With optB88-vdW, we obtain for Ga5P2Sb3 (Imm2, No. 44) (on the lattice of In5P2Sb3) a calculated bandgap of 0.0 eV. Measurements on GaP0.40Sb0.60 (alloy, zinc blende, F-43m) find a band gap of 1.04 eV (film, 300 K, spectroscopic ellipsometry).